DFT results

## Al2NP (R3m), -1.2% biaxial strain in the (0001) plane
PBEsol results
volume per atom: 14.7 Å3/atom

## As2GaAl2N5 (R3m)
PBEsol results
volume per atom: 12.9 Å3/atom

## trigonal InAuAsBr (P3m1)
PBE+D3(BJ) results
volume per atom: 30.2 Å3/atom

## L12 MnZn3 (Pm-3m)
r²SCAN results
remark: not the ground state; doubtful
volume per atom: 13.9 Å3/atom
measured: volume 14.38 Å³/atom (diffraction)

## trigonal AlGaAsSb (P3m1), under 4 GPa
PBEsol results
volume per atom: 24.3 Å3/atom

## 2H-copper(I) gallium oxide
PBEsol results
volume per atom: 11.0 Å3/atom
measured: CuGaO2 (R-3m): volume 11.32 Å³/atom (diffraction)

## orthorhombic ordered AlP<sub>0.25</sub>As<sub>0.75</sub> (Amm2), biaxially strained by +2.25% in the (001) plane
PET-OMat-S+D3(BJ) (machine-learned potential) results
volume per atom: 22.6 Å3/atom

## orthorhombic NbZrSi<sub>4</sub> (F222)
PET-OMat-S (machine-learned potential) results
volume per atom: 15.7 Å3/atom

## orthorhombic ordered Ge<sub>0.375</sub>Si<sub>0.625</sub> (Amm2), biaxially strained by +2% in the (100) plane
PBE results
volume per atom: 22.3 Å3/atom

## orthorhombic lead(II) zirconate (Amm2)
CHGNet 0.3.0 (machine-learned potential) results
volume per atom: 15.3 Å3/atom
measured: volume 14.36 Å³/atom (diffraction)

## orthorhombic Mo<sub>2</sub>TiWTe<sub>8</sub> (Pmm2)
optB88-vdW results
volume per atom: 27.6 Å3/atom

## SnWSe4 (P2/m)
optB88-vdW results
volume per atom: 25.2 Å3/atom

## tetragonal Sn<sub>3</sub>CdO<sub>4</sub> (P4/mmm)
MACE-MPA-0 (machine-learned potential) results
volume per atom: 16.7 Å3/atom

## tetragonal CoNiSi<sub>2</sub> (P4/mmm)
PET-OMat-S (machine-learned potential) results
volume per atom: 10.9 Å3/atom

## orthorhombic barium dichloride (Pnma)
PBEsol results
volume per atom: 28.3 Å3/atom
measured: volume 29.24 Å³/atom (diffraction)

## ε-titanium(II) oxide
MACE-MPA-0 (machine-learned potential) results
volume per atom: 10.3 Å3/atom
measured: TiO (Fm-3m): volume 9.89 Å³/atom (diffraction)